Calculated properties

Hf2CoNi2Si4 [Imm2] (at 3 GPa) was studied in PET-OMat-S (machine-learned potential), where its volume equals 15 Å³ per atom.
Within revPBE, BaBF4I [F-43m] is found to have a volume of 21 Å³ per atom.
MoCrB8 [C2/m, #12] (external pressure of 3 GPa) was studied in DFT (PBE), where its density of states within about 0.2 eV of the Fermi level equals 0.103 states/eV per atom.
Within DFT (PBEsol), MnWO4 [P2/c] is found to have a shortest distance from W to its first shell of neighbours of 1.807 Å and a longest distance from W to its first shell of neighbours of 2.125 Å.
TaW2 [I4/mmm, #139] was studied in DFT (PBEsol), where its density of states within about 0.2 eV of the Fermi level equals 0.382 states/eV per atom, its mean Fermi velocity equals 8.004 10⁵ m/s, its Drude plasma energy (mean over directions) equals 6.922 eV, its Drude plasma energy (in the basal plane) equals 7.085 eV, its Drude plasma energy (along c) equals 6.583 eV and its resistivity times mean free path, ρλ (mean over directions) equals 9.552 10⁻¹⁶ Ω m².
Within PET-OMat-S (machine-learned potential), MgHgS2 [P-4m2, #115] is found to have a volume of 25 Å³ per atom.
α-quartz SiO2 [P3221] was studied in LAK (remark: doubtful: it includes the strain energy of another functional's geometry), where its formation energy equals -3.1 eV per atom. In the lab, it shows a formation enthalpy of -910.7 kJ/mol (alpha quartz, single crystal, 298.15 K).
SrCaAsBr [P4/mmm, #123] was studied in DFT (PBE), where its formation energy equals -1.5 eV per atom.
A sheet of MoSe2 (+0.5% in-plane biaxial strain) was studied in MACE-MPA-0+D3(BJ) (machine-learned potential), where its lowest optical phonon at the zone centre (negative if imaginary) equals 152.8 cm⁻¹.
Hf4CN2 [Cmme, #67] (-0.8% (001) biaxial strain) was studied in DFT (PBEsol), where its longest distance from C to its first shell of neighbours equals 2.255 Å and its strain normal to the (001) plane equals 0.649 %.
Within DFT (PBE), CoGe [Pnma] (remark: doubtful) is found to have a density of states within about 0.4 eV of the Fermi level of 0.697 states/eV per atom.
LiZnPS4 [I-4, #82] (external pressure of 0.5 GPa) was studied in DFT (r2SCAN), where its volume equals 21 Å³ per atom. Experimentally, LiZnPS4 (I-4) at ambient pressure has a volume of 20.96 Å³/atom (diffraction).
Within MACE-MPA-0 (machine-learned potential), B2 CoFe [Pm-3m] is found to have a volume of 12 Å³ per atom. When it is measured, the volume is 11.66 Å³/atom (diffraction).
rutile GeO2 was studied in DFT (PBE), where its volume equals 10 Å³ per atom. In experiments on it, the volume is 9.22 Å³/atom (diffraction).
IrSi [F-43m] (at 12 GPa) was studied in MS2, where its density of states within about 0.2 eV of the Fermi level equals 0.344 states/eV per atom and its mean Fermi velocity equals 8.841 10⁵ m/s.
FeSb2 [I4/mcm, #140] was studied in DFT (PBEsol) (remark: not the ground state), where its density of states within about 0.2 eV of the Fermi level equals 0.964 states/eV per atom, its spin polarisation near the Fermi level equals -45.45 %, its largest spin moment on one atom equals 1.836 μB and its energy relative to the Pnnm structure equals 211.8 meV/atom.
Within DFT (LDA), PbGe7 [P3m1] is found to have a volume of 25 Å³ per atom.
Within DFT (PBEsol), AlB2 [P6/mmm, #191] (under biaxial strain of +2.25% in the (10-10) plane, other dimensions fixed) is found to have a lowest optical phonon at the zone centre (negative if imaginary) of 250.3 cm⁻¹.
Within DFT (PBE), ScCu3Ga2O6 [C2/m] (remark: doubtful: it includes the strain energy of another functional's geometry) is found to have a formation energy of -1.6 eV per atom.
A sheet of WS2 (-2% in-plane biaxial strain) was studied in hybrid DFT (HSE06), where its calculated band gap equals 2.5 eV.
PbGeSi10 [Cm, #8] was studied in DFT (PBE), where its density equals 3.514 g/cm³, its mean distance to the nearest neighbour equals 2.383 Å, its lattice constant a equals 20.64 Å, its lattice constant b equals 3.957 Å, its lattice constant c equals 6.879 Å and its β of the conventional cell equals 109.4 °.
Within r2SCAN+rVV10, In2AlN3 [P-3m1] (at 8 GPa) (remark: doubtful) is found to have a hole mass (harmonic mean over directions) of 0.677 m_e.
Within PBE+D3(BJ), MoTaS4 [P-6m2] (on the lattice of MoReS4) is found to have a density of states within about 0.2 eV of the Fermi level of 0.388 states/eV per atom.
HgCdSe2 [P3m1, #156] was studied in PET-OMat-S (machine-learned potential), where its formation energy equals -0.4 eV per atom.